DFT results

When hexagonal LaB2 [P6/mmm] is calculated with PET-MAD-S 1.6 (machine-learned potential) (remark: without LO-TO splitting), the highest-frequency Γ mode without LO–TO splitting is 569 cm^-1. When orthorhombic Sn2GeSi [Pmm2] (ε_biax = -1.5% in the (001) plane) is calculated with LDA, the E_strain is 4.057 meV atom⁻¹ and the mean biaxial stress (tension positive) is -1.651 GPa. When rhombohedral HgCdTe2 [R3m] is calculated with PET-OMat-S (machine-learned potential), the formation energy per atom is -0.3 eV/atom. When TiHf2C2N [I4mm] (-4.5% uniaxial strain along [110]) is calculated with MACE-MPA-0 (machine-learned potential), the E_strain is 43.27 meV atom⁻¹ and the uniaxial stress (tension positive) is -28.27 GPa. When aluminum arsenide (ε_biax = -3% in the (001) plane) is calculated with PBE (remark: without LO-TO splitting), the highest-frequency Γ mode without LO–TO splitting is 363 cm^-1. As measured, unstrained AlAs (zinc blende, F-43m) has a highest zone-centre phonon of 363 cm⁻¹ (Raman). We ran AM05 on tetragonal Mg2SrN2 [P4mm] (under uniaxial strain of -0.5% in the [100] direction) and found that its atomic volume is 16 Å^3/atom. We ran PET-OMAD-S+D3(BJ) (machine-learned potential) on tetragonal BST50 [I4mm] (under uniaxial strain of +2% in the [100] direction) (remark: doubtful) and found that its atomic volume is 12 Å^3/atom. When BaCaV2O6 [Cmcm] is calculated with PBE+U, the atomic volume is 12 Å^3/atom. We ran PBEsol on orthorhombic Zn2SnSe3 [Immm] and found that its density of electronic states g(E) within roughly 0.2 eV on either side of the Fermi level is 0.231 states/eV per atom. When tetragonal ZnCdC4N4S4 [I-4] (under uniaxial strain of +1.2% in the [001] direction) is calculated with PBEsol, the computed band gap Eg is 3.6 eV. When Ba2SiN2Cl2 [C2/m] is calculated with SevenNet-0 (machine-learned potential), the atomic volume is 27 Å^3/atom. We ran LAK on SnGeSiS6 [Cc] (-2% biaxial strain in the (001) plane) and found that its computed band gap Eg is 2.4 eV. We ran r2SCAN on hexagonal CrNb2N3 [P-6m2] and found that its atomic volume is 10 Å^3/atom. We ran r2SCAN on tetragonal PbAu2Ca2 [P4/mbm] and found that its density of electronic states g(E) within roughly 0.2 eV on either side of the Fermi level is 0.381 states/eV per atom. When hexagonal VBN2 [P-6m2] is calculated with rVV10 (remark: not the ground state), the formation energy per atom is 0.0 eV/atom. We ran LDA on hexagonal TaInSe4 [P-6m2] (at p = 0.5 GPa) and found that its computed band gap Eg is 0.0 eV.